{"formula": "SrTcRhSi2", "sg": "P4/nmm", "case": "no spin", "xc": "r²SCAN", "volume [Å³ per atom]": 18.3}
{"formula": "InKTe₂", "sg": "I-4m2, No. 119", "xc": "r²SCAN", "volume [Å³ per atom]": 36.8, "experiment": "InKTe2 (I4/mcm): volume 33.78 Å³/atom (296 K, diffraction)"}